crystal & symmetry & system & functional & remark & result & experiment \\
\hline
Sc2SrBaS6 & No. 8 & - & MACE-MPA-0+D3(BJ) (machine-learned potential) & - & isotropic shear modulus μ (Hill approximation) 21.83 GPa; aggregate Young's modulus Y (VRH) 56.24 GPa; Poisson's ratio (Hill) 0.288; polycrystalline longitudinal sound velocity 4.624 km s⁻¹; vt (polycrystal) 2.522 km s⁻¹; θD from elastic constants 288.2 K & - \\
PbCsCO3F & No. 187 & - & HSE06 & doubtful & min. optical phonon freq. at Γ (imag. as negative) -112.7 cm^-1 & - \\
NiNb & No. 129 & - & PBEsol & - & ΔHf -0.2 eV/atom & Nb6.5Ni6.5 (alloy, R-3m): formation enthalpy = -293.8 kJ/mol (calorimetry) \\
ZnMg6O7 & No. 166 & - & PBEsol & - & min. optical phonon freq. at Γ (imag. as negative) 92.34 cm^-1; direction-averaged optical dielectric constant 3.395; average κL at 300 K 15.68 W/(m K); lattice thermal conductivity κ⊥ (normal to c) at 300 K 18.82 W/(m K); c-axis lattice thermal conductivity at 300 K 9.409 W/(m K); average lattice thermal conductivity of the isotopically pure crystal at 300 K 16.59 W/(m K) & - \\
Zn2Mg2S3Se & No. 156 & - & PBEsol & without LO-TO splitting & highest Γ-point phonon frequency 382 cm^-1 & - \\
Cd5HgS3Se3 & No. 156 & - & SCAN & - & cell volume per atom 27 Å3/atom & - \\
AlTi2N & No. 194 & +1% biaxial (0001) strain at constant perpendicular cell length & r²SCAN & - & density of electronic states g(E) within roughly 0.2 eV on either side of the Fermi level 0.460 states/eV per atom; strain energy Es 3.233 meV atom⁻¹; mean biaxial stress (tension positive) 3.908 GPa & - \\
InAl3N3Sb & P3m1 & - & LAK & doubtful: it includes the strain energy of another functional's geometry & ΔHf -1.0 eV/atom & - \\
Tl2Y2Te3S & No. 8 & - & LDA & doubtful: it includes the strain energy of another functional's geometry & ΔHf -1.2 eV/atom & - \\
MgPb2SnSe4 & C2/m & at 3 GPa & r²SCAN & without LO-TO splitting & highest Γ-point phonon frequency 212 cm^-1 & - \\
Sc2Se3 & Pnma & +1.5% biaxial strain in the (001) plane & HSE06 & without LO-TO splitting & highest Γ-point phonon frequency 281 cm^-1 & - \\
Zn6Cd2S5Se3 & No. 156 & - & AM05 & - & conduction-band effective mass 0.13 m0 & - \\